crystal	symmetry	method	result	expt.
GaInCu2TeS3	P1	r2SCAN	E_form -0.56 eV/atom	-
YScNi	P21/m	r2SCAN	intrinsic resistivity at 300 K 141.1 μΩ-cm	-
PbKBP2O8	Cc	G0W0@r2SCAN, before the exciton	calculated QP gap E_g (G₀W₀, no e–h interaction) 7.62 eV	-
spinel Sc2ZnSe4	-	HSEsol	calculated band-gap energy 0.88 eV	band gap = 1.35 eV (powder, diffuse reflectance)
(112) Pd2BaSb2 surface	P4/nmm	r2SCAN	vacuum work function 3.72 eV	-
Sc2GeO5	P21/c	r2SCAN	V/N 11.5 A^3/atom	Sc2GeO5 (C2/c): volume = 12.69 Å³/atom (diffraction)
Mg3V4(PO4)6	P-1	r2SCAN+U	crystallographic density D_x 3.45 g/cm³; signed distance to the hull of all other phases (positive above) -5 meV/atom	-
MnPdO4	P21/c	PBEsol+U, on the structure from r2SCAN	electronic contribution to the dielectric constant 21.56	-